Simulation summary

formula; space group; functional; remark; total (electronic + ionic) dielectric constant; measured
YSc2InN4; I-4m2; DFT (PBEsol); doubtful; 70.0; -
Al4As3Sb; Pmm2; DFT (PBEsol); doubtful; 12.3; -
Zn3Mg3Te2Se4; Cm; DFT (PBEsol); -; 9.3; -
rock-salt LiCl; Fm-3m; DFT (PBEsol); -; 11.5; static permittivity = 12 (NaCl type, infrared reflectivity oscillator fit)
Na6O2BrCl; Fm-3m; DFT (PBEsol); -; 14.3; -
Mg4Se3S; Pm-3m; DFT (PBE); -; 23.1; -
MgZnAl4O8; F-43m; DFT (PBEsol); -; 8.5; -
MgGeTi2O6; R3; DFT (PBEsol); -; 87.7; -
CaF2; P4_2/mnm; DFT (PBE); -; 6.7; CaF2 (fluorite, Fm-3m): static permittivity = 6.505 (81 K, TE011 dielectric resonator)
Zn4Se3S; P-43m; DFT (PBE); -; 10.5; -
sulvanite-type NbCu3S4; -; r2SCAN+D3(BJ)-ATM; -; 6.6; -
NbTaLi2O6; Amm2; DFT (PBE); -; 9.9; -
Li4Na3RbO4; Pm; DFT (PBEsol); -; 11.5; -
TaYO4; C2/m; DFT (PBE); -; 24.2; -
AlF3; Pm-3m; DFT (PBEsol); -; 4.7; AlF3 (R-3c): static permittivity = 6
Zn4MgS5; I-4; DFT (PBEsol); -; 8.5; -
Ba2LaPO6; Fm-3m; DFT (PBEsol); -; 20.9; -
Mo2ZrO8; P-3m1; PBE+D3(BJ); -; 12.3; -
SnHfS4; P2_1; DFT (PBEsol); doubtful; 26.5; -
SnZnBr6; R3; PBE+D3(BJ); -; 8.8; -
Si5GeN8; I-4; DFT (PBEsol); -; 9.9; -
YGaO3; R3c; DFT (PBEsol); -; 18.2; -
layered CoLiO2; R-3m; DFT (PBEsol); doubtful; 16.2; -
Ga2Ag2SeS3; C2; DFT (PBEsol); doubtful; 10.9; -
ZnMgSiO4; Imma; DFT (PBE); -; 10.5; -
AlInN2; Pmn2_1; DFT (PBEsol); doubtful; 11.1; -
Li3NaH4; Pm-3m; DFT (PBE); -; 26.8; -
rock-salt LiI; -; DFT (PBE); -; 21.2; static permittivity = 16.85
SnSiGe2O8; C2; DFT (PBEsol); -; 5.8; -
TiCu2LiNaSe4; P-42m; DFT (PBE); -; 7.5; -
tetragonal TiPbO3; P4mm; DFT (PBE); -; 33.2; static permittivity = 200 (tetragonal perovskite, 298 K)
BiSbBr6; C2; PBE+D3(BJ); -; 13.5; -